[HSE06] MgZn3O4 (Pmc21), +3% shear strain between [010] and [001]: calculated Eg (direct) = 3.017 eV; vs experiment: MgZn3O4 (alloy, P63mc): band gap 3.83 eV (film, optical absorption)